When ZrO<sub>2</sub>:(Ge,Ce) in the polar Pca2₁ phase, on 3.12% and 3.12% of cation sites respectively (no applied stress, one SQS realization with cell contents Zr<sub>30</sub>GeCeO<sub>64</sub>) is calculated with LDA (remark: not checked against measurements), the lattice parameter a is 5.225 Å, the cell length b is 5.021 Å and the c lattice parameter is 5.040 Å.

When rock salt AlN with B on 8.33% of the cation sites and Y on 8.33% of the cation sites (stress-free, one quasi-random Al40B4Y4N48 cell) is calculated with r²SCAN (remark: not checked against measurements), the lattice parameter a is 4.159 Å.

We ran PBEsol on SrTiO<sub>3</sub> (perovskite, 8 f.u. cell, 1 Ba in place of Sr, 1 Hf in place of Ti) (one quasi-random cell, stress-free, space group R3, pseudocubic axes a ≤ b ≤ c) (remark: not checked against measurements) and found that its lattice parameter a is 3.932 Å, its unit-cell dimension b is 3.932 Å, its unit cell parameter c is 3.932 Å, its unit-cell volume per formula unit (V/Z) is 60.78 Å³ and its average bond angle at anions shared by neighboring octahedra is 168.3 °.

We ran r2SCAN+rVV10 on a (111) superlattice of perovskite CaTiO3 and CaHfO3 (3 and 1 cation planes in turn, stress-free, space group P21/c, pseudocubic axes a ≤ b ≤ c) (remark: not checked against measurements) and found that its lattice parameter a is 3.845 Å, its unit-cell dimension b is 3.858 Å, its unit cell parameter c is 3.858 Å, its unit-cell volume per formula unit (V/Z) is 57.20 Å³, its average bond angle at anions shared by neighboring octahedra is 151.9 ° and its greatest deviation of any interaxial angle from 90° is 1.2 °.

We ran r2SCAN+rVV10 on Zn/Ti co-doped rocksalt Al<sub>0.67</sub>Sc<sub>0.33</sub>N with 2.08% Zn and 2.08% Ti on the cation sites (no applied stress, one SQS realization with cell contents Al<sub>30</sub>Sc<sub>16</sub>TiZnN<sub>48</sub>) (remark: not checked against measurements) and found that its lattice parameter a is 4.222 Å.

When (Zn, Sn) co-doped layered hexagonal AlN with 4.17% Zn and 4.17% Sn on the cation sites, layers held flat (no applied stress, one SQS realization with cell contents Al<sub>44</sub>Zn<sub>2</sub>Sn<sub>2</sub>N<sub>48</sub>) is calculated with r²SCAN (remark: not checked against measurements), the lattice parameter a is 3.311 Å and the c lattice parameter is 4.212 Å.

When layered hexagonal (held flat) GaN with Be on 16.7% of the cation sites and Zr on 16.7% of the cation sites (stress-free, one quasi-random Ga32Be8Zr8N48 cell) is calculated with r²SCAN (remark: not checked against measurements), the lattice parameter a is 3.298 Å and the c lattice parameter is 4.819 Å.

When o-HfO<sub>2</sub> (Pca2_1) anion-doped with S on 1.56% of the anion sublattice (fully relaxed Hf<sub>32</sub>O<sub>63</sub>S supercell) is calculated with r2SCAN+rVV10 (remark: not checked against measurements), the lattice parameter a is 5.248 Å, the cell length b is 5.037 Å and the c lattice parameter is 5.051 Å.

We ran r2SCAN+rVV10 on layered hexagonal (held flat) AlN with As on 8.33% of the anion sites (stress-free, Al48N44As4 cell) (remark: not checked against measurements) and found that its lattice parameter a is 3.444 Å and its c lattice parameter is 4.074 Å.

When lithium and titanium co-doped zinc blende GaN, 12.5 at.% Li and 25 at.% Ti on the cation sublattice (no applied stress, one SQS realization with cell contents Ga<sub>30</sub>Ti<sub>12</sub>Li<sub>6</sub>N<sub>48</sub>) is calculated with r²SCAN (remark: not checked against measurements), the lattice parameter a is 4.533 Å.

When BaTiO<sub>3</sub> (perovskite, 8 f.u. cell, 3 La in place of Ba, 3 Al in place of Ti) (stress-free SQS, one configuration, sp. gr. Cm, pseudocubic c ≥ b ≥ a) is calculated with LDA (remark: not checked against measurements), the lattice parameter a is 3.864 Å, the unit-cell dimension b is 3.878 Å, the unit cell parameter c is 3.878 Å, the unit-cell volume per formula unit (V/Z) is 58.11 Å³ and the average bond angle at anions shared by neighboring octahedra is 175.7 °.

When perovskite BaTiO3 with 2 N for O and 1 O vacancy in 8 formula units (lowest arrangement found, stress-free, space group P1, pseudocubic axes a ≤ b ≤ c) is calculated with PBEsol (remark: not checked against measurements), the lattice parameter a is 3.957 Å, the unit-cell dimension b is 4.009 Å, the unit cell parameter c is 4.039 Å, the unit-cell volume per formula unit (V/Z) is 64.08 Å³, the average bond angle at anions shared by neighboring octahedra is 171.0 ° and the greatest deviation of any interaxial angle from 90° is 0.2 °.

We ran LDA on a rutile cell of 16 TiO<sub>2</sub> formula units in which 3 Sb and 1 Li occupy Ti sites (lowest in energy of the arrangements tried, relaxed to σ<sub>ij</sub> = 0, C2 space group, indexed on the ideal rutile cell with a ≤ b) (remark: not checked against measurements; the rutile cell can't hold a distortion that may lower it) and found that its lattice parameter a is 4.580 Å, its unit-cell dimension b is 4.583 Å, its unit cell parameter c is 2.960 Å, its unit-cell volume per formula unit (V/Z) is 31.06 Å³ and its greatest deviation of any interaxial angle from 90° is 0.4 °.

When GaN in the flat-layer P6_3/mmc-type hexagonal structure (planarity imposed), 33.3% of cation sites occupied by Lu (epitaxially strained to the (0001) plane of the wurtzite phase at +3% biaxial strain, single Ga<sub>32</sub>Lu<sub>16</sub>N<sub>48</sub> SQS) is calculated with PBEsol (remark: not checked against measurements), the lattice parameter a is 3.460 Å and the c lattice parameter is 4.760 Å.

When Rh2Si (Pnma) (Co2Si-type structure, axes b < a < c) is calculated with r²SCAN, the lattice parameter a is 5.464 Å, the unit cell dimension b is 3.922 Å and the unit-cell parameter c is 7.359 Å. Experiment gives Rh2Si (Pnma) a = 5.41, b = 3.93, c = 7.38 Å (X-ray diffraction, on the paper's own axes).

When ZrO<sub>2</sub> (polar orthorhombic, Pca2_1) co-doped with La on 6.25% and Sc on 6.25% of cation sites, with charge-compensating vacancies on 3.12% of the O sublattice (no applied stress, one SQS realization with cell contents Zr<sub>28</sub>La<sub>2</sub>Sc<sub>2</sub>O<sub>62</sub>) is calculated with r2SCAN+rVV10 (remark: not checked against measurements; a more distorted form of the stress-free polar phase is lower), the lattice parameter a is 5.286 Å, the cell length b is 5.086 Å and the c lattice parameter is 5.139 Å.

We ran PBEsol on polar orthorhombic (Pca21) Hf0.25Zr0.75O2 with Si on 6.25% of the cation sites (stress-free, one quasi-random Zr23Hf7Si2O64 cell) (remark: not checked against measurements; a more distorted form of the stress-free polar phase is lower) and found that its lattice parameter a is 5.280 Å, its cell length b is 5.014 Å and its c lattice parameter is 5.037 Å.

When anatase TiO<sub>2</sub>:Sc,P (1 Sc and 1 P at Ti sites, 16-formula-unit cell) (lowest-energy configuration found, zero stress, space group P1, axes of the ideal anatase cell with a ≤ b) is calculated with LDA (remark: not checked against measurements), the lattice parameter a is 3.678 Å, the unit-cell dimension b is 3.788 Å, the unit cell parameter c is 9.620 Å, the unit-cell volume per formula unit (V/Z) is 33.51 Å³ and the greatest deviation of any interaxial angle from 90° is 0.1 °.

We ran r2SCAN+rVV10 on HfO<sub>2</sub> (polar orthorhombic Pca2₁) doped with Lu on 6.25% of the cation sublattice and charge-balanced by vacancies on 1.56% of O sites ((111) film, in-plane biaxial strain -2%, a single quasi-random Hf<sub>30</sub>Lu<sub>2</sub>O<sub>63</sub> configuration) (remark: not checked against measurements) and found that its lattice parameter a is 5.189 Å, its cell length b is 4.992 Å and its c lattice parameter is 5.044 Å.

When ZB Al<sub>0.67</sub>Sc<sub>0.33</sub>N:Zn,O (8.33% of cations replaced by Zn, 8.33% of anions by O) (no applied stress, one SQS realization with cell contents Al<sub>28</sub>Sc<sub>16</sub>Zn<sub>4</sub>N<sub>44</sub>O<sub>4</sub>) is calculated with r2SCAN+rVV10 (remark: not checked against measurements), the lattice parameter a is 4.544 Å.

When perovskite SrZrO<sub>3</sub> with 2 Ta substituting for Zr and 1 Sr vacancy per 8 formula units (minimum-energy configuration among those sampled, fully optimized, P1 symmetry, a ≤ b ≤ c in pseudocubic notation) is calculated with LDA (remark: not checked against measurements), the lattice parameter a is 4.015 Å, the unit-cell dimension b is 4.021 Å, the unit cell parameter c is 4.038 Å, the unit-cell volume per formula unit (V/Z) is 65.19 Å³, the average bond angle at anions shared by neighboring octahedra is 157.8 ° and the greatest deviation of any interaxial angle from 90° is 0.2 °.

We ran r2SCAN+rVV10 on Al<sub>0.75</sub>Sc<sub>0.25</sub>N with 6.25% cation-site Zr doping compensated by 2.08% cation-site vacancies in the layered-hexagonal (h-BN-type) phase, layers held planar (epitaxially strained to the (0001) plane of the wurtzite phase at -3% biaxial strain, single Al<sub>32</sub>Sc<sub>12</sub>Zr<sub>3</sub>N<sub>48</sub> SQS) (remark: not checked against measurements) and found that its lattice parameter a is 3.177 Å and its c lattice parameter is 4.714 Å.

We ran r²SCAN on polar orthorhombic (Pca21) Hf0.25Zr0.75O2 with Ti on 3.12% of the cation sites (stress-free, one quasi-random Zr24Hf7TiO64 cell) (remark: not checked against measurements) and found that its lattice parameter a is 5.276 Å, its cell length b is 5.052 Å and its c lattice parameter is 5.082 Å.

When (Ca, Zr) co-doped layered hexagonal GaN with 8.33% Ca and 8.33% Zr on the cation sites, layers held flat (epitaxially strained to the (0001) plane of the wurtzite phase at +2% biaxial strain, single Ga<sub>40</sub>Ca<sub>4</sub>Zr<sub>4</sub>N<sub>48</sub> SQS) is calculated with r2SCAN+rVV10 (remark: not checked against measurements), the lattice parameter a is 3.331 Å and the c lattice parameter is 4.832 Å.